DFT results

PtCrO2 in C2/m, +3.6% uniaxial strain along [001] by MACE-MPA-0 (machine-learned potential) (remark: doubtful: it relaxed to a cell whose proportions differ from the given one's by over 8%) => V/N 12 Å³ per atom
CoMn in P4/mmm, no. 123 by DFT-PBEsol => ΔEf 0.0 eV/atom
ordered Ba0.5Sr0.5TiO3 in Fm-3m, no. 225 by optB88-vdW (remark: doubtful) => hole effective mass (harmonic mean over directions) 1.146 m_e
ordered Si0.5Ge0.5 in P3m1, no. 156 by GFN1-xTB (tight binding) => V/N 23 Å³ per atom
As3Ga2In4P3 in Cm, no. 8, applied [001]–[010] shear of +3.6% by HSE06+D3(BJ) => theoretical VBM–CBM gap 1.0 eV
GaN6Sc5 in P-6m2, no. 187 by DFT-PBEsol => wavenumber of the lowest-lying optical phonon at the Brillouin zone centre (negative if imaginary) 125.5 cm-1
InGa3Se3S in P3m1 by PET-OMat-S+D3(BJ) (machine-learned potential) => shear modulus (VRH average) 17.86 GPa, E_VRH 44.78 GPa, stiffness matrix element C11 85.36 GPa, stiffness matrix element C12 24.37 GPa, stiffness matrix element C13 10.44 GPa, stiffness matrix element C33 37.85 GPa
CCl2P2Sr2 in C2/m, no. 12 by DFT-PBE (remark: without LO-TO splitting) => ω_max(Γ) 1278 cm-1
Sr2BiTaO6 in I4/m by DFT (LDA) => V/N 14 Å³ per atom
ordered Mg0.5Zn0.5O in P-4m2, no. 115 by GLLB-SC => me* 0.35 m_e
Mg2Ti3O8 in P63mc, -1.5% uniaxial strain along [0001] by DFT-PBEsol => V/N 11 Å³ per atom
zinc blende indium(III) antimonide in F-43m, no. 216, under biaxial strain of +3% in the (001) plane by DFT-r2SCAN (remark: doubtful: differences from other cells or methods may come from unequal k-meshes, smearings or other settings) => wavenumber of the lowest-lying optical phonon at the Brillouin zone centre (negative if imaginary) 166.5 cm-1
ordered Sn0.5Si0.5C in P3m1, no. 156 by DFT-PBEsol => hole effective mass (harmonic mean over directions) 0.439 m_e
bismuth(III) telluride, atomically thin sheet by DFT-PBEsol => electron affinity 4.5 eV
AgCu7O4 in P2/m, no. 10, under biaxial strain of +1.5% in the (010) plane by DFT-PBEsol => distance from Cu to its farthest first-shell neighbor 1.859 Å, εzz (z normal to the (010) plane) -2.523 %
CdI2-type hafnium disulphide by SCAN => theoretical VBM–CBM gap 1.1 eV; vs lab value: band gap = 2.0 eV (1T layered)